Task: estimate the PET-OMat-S (machine-learned potential) result for V2IrC (#166).
Answer: bulk modulus 261 GPa

Task: estimate the PBEsol result for SrLaSi2 (#26).
Answer: lowest optical phonon at the zone centre (negative if imaginary) 84.45 cm⁻¹, electron-phonon coupling constant λ 0.464 and electrons' mean free path at 300 K 2.421 nm

Q: What does PBEsol give for TaNbW6 (#123) (remark: without LO-TO splitting)?
A: The highest zone-center phonon is 255 cm-1.

Task: estimate the GAM result for CdHfN2 (R-3m).
Answer: electron effective mass 0.17 m_e

Task: estimate the PBEsol result for Zr8LiPdAg2 (#139) (applied [100]–[001] shear of +1.5%).
Answer: density of states within about 0.4 eV of the Fermi level 0.746 states/eV per atom, energy relative to the unstrained cell 0.900 meV/atom and shear stress 0.959 GPa

Q: What does SCAN give for sodium fluoride (#139)?
A: The computed smallest direct gap is 6.018 eV.
Measurements on NaF (NaCl structure, Fm-3m) find a band gap of 11.6 eV.

Task: estimate the r²SCAN result for GaAl3N4 (#156) (pressurized to 20 GPa) (remark: without LO-TO splitting).
Answer: highest zone-center phonon 909 cm-1

Q: What does LDA give for Ca2Pb3O8 (#12) (remark: doubtful: it includes the strain energy of another functional's geometry)?
A: The formation energy is -1.9 eV/atom.

Task: estimate the HSE06 result for tetrataenite (NiFe) (+3% axial strain along [100] at fixed cross-section).
Answer: lowest optical phonon at the zone centre (negative if imaginary) 208.4 cm⁻¹

Q: What does PET-OMat-S (machine-learned potential) give for HfTaSi (#129)?
A: The bulk modulus is 159 GPa.

Task: estimate the MACE-MPA-0+D3(BJ) (machine-learned potential) result for alpha-rhombohedral boron (+2.4% (0001) biaxial strain).
Answer: volume 7 Å³/atom
Measurements on unstrained B (R-3m) find a volume of 7.32 Å³/atom (diffraction).

Task: estimate the SOGGA11 result for ZrRh2Li (#123).
Answer: density of states within about 0.2 eV of the Fermi level 0.481 states/eV per atom and mean Fermi velocity 4.806 10⁵ m/s

Task: estimate the HSEsol result for TiWPtAl3 (Amm2).
Answer: volume 15 Å³/atom

Q: What does r²SCAN give for Al3GaO6 (Cm)?
A: The shear modulus (Hill average) is 104.4 GPa, the Young's modulus (Hill average) is 266.8 GPa, the highest zone-centre vibration of the computed cell is 827.4 cm⁻¹, the energy of mixing from Ga2O3 and Al2O3 in the C2/m structure is 11.55 meV/atom, the Poisson's ratio (Hill average) is 0.278 and the longitudinal speed of sound in a polycrystal is 8.970 km/s.

Q: What does optB88-vdW give for CsKH2S2 (#6)?
A: The volume is 27 Å³/atom.

Q: What does r²SCAN give for ZrSi5C4Ge2 (#156)?
A: The lowest optical phonon at the zone centre (negative if imaginary) is 26.27 cm⁻¹.

Task: estimate the r²SCAN result for FeRu3Al4 (#123).
Answer: lowest optical phonon at the zone centre (negative if imaginary) 65.01 cm⁻¹

Q: What does PBEsol give for RuCoNiAl3 (#99) (-1% (110) biaxial strain)?
A: The density of states within about 0.2 eV of the Fermi level is 0.397 states/eV per atom, the energy relative to the unstrained cell is 3.233 meV/atom and the mean in-plane stress, positive in tension is -4.372 GPa.

Task: estimate the HSE06 result for Sc2Si (Cmcm).
Answer: density of states within about 0.2 eV of the Fermi level 0.308 states/eV per atom

Q: What does r²SCAN give for Cs2LiAlCl6 (Fm-3m)?
A: The lowest optical phonon at the zone centre (negative if imaginary) is 61.75 cm⁻¹.

Q: What does r²SCAN give for Mg2Ta2Ti (#139)?
A: The formation energy is 0.2 eV/atom.

Task: estimate the HSE06 result for Cd3PBrI2 (Pm) (on the lattice of Cd3PClI2).
Answer: computed band gap 2.1 eV

Task: estimate the rev-vdW-DF2 result for FeCo2Rh (#119) (pressurized to 4 GPa).
Answer: density of states within about 0.2 eV of the Fermi level 1.642 states/eV per atom, mean Fermi velocity 2.238 10⁵ m/s, spin polarisation near the Fermi level 5.98 % and largest spin moment on one atom 2.380 μB

Task: estimate the PBEsol result for BaAuZnGa2 (#119).
Answer: bulk modulus 62 GPa

Q: What does PBEsol give for AgCu2Al (#123)?
A: The lowest optical phonon at the zone centre (negative if imaginary) is 90.48 cm⁻¹.

Q: What does GW (G₀W₀@HSE06) give for In3AlO6 (#187)?
A: The computed smallest direct gap is 3.761 eV.

Q: What does HSE06 give for Cd3In2GaSb3S3 (#8)?
A: The computed smallest direct gap is 0.453 eV.

Task: estimate the r²SCAN result for Mg2Pd2Al (#71).
Answer: lattice constant a 4.018 Å, lattice constant b 5.542 Å, lattice constant c 7.782 Å, density 5.528 g/cm³, mean distance to the nearest neighbour 2.587 Å and shortest distance from Al to its first shell of neighbours 2.463 Å

Task: estimate the r²SCAN result for CoCu5 (#65).
Answer: density of states within about 0.2 eV of the Fermi level 0.337 states/eV per atom, spin polarisation near the Fermi level -18.55 % and largest spin moment on one atom 1.840 μB

Q: What does r²SCAN give for Pd2AuZn3 (#123) (pressurized to 10 GPa)?
A: The lowest optical phonon at the zone centre (negative if imaginary) is 72.28 cm⁻¹.

Q: What does PBEsol give for MgTlBi (F-43m) (remark: without LO-TO splitting)?
A: The highest zone-center phonon is 186 cm-1.

Task: estimate the MACE-MPA-0 (machine-learned potential) result for B3As2Sb (Imm2) (+3% uniaxial strain along [010]).
Answer: energy relative to the unstrained cell 7.136 meV/atom and uniaxial stress, positive in tension 4.975 GPa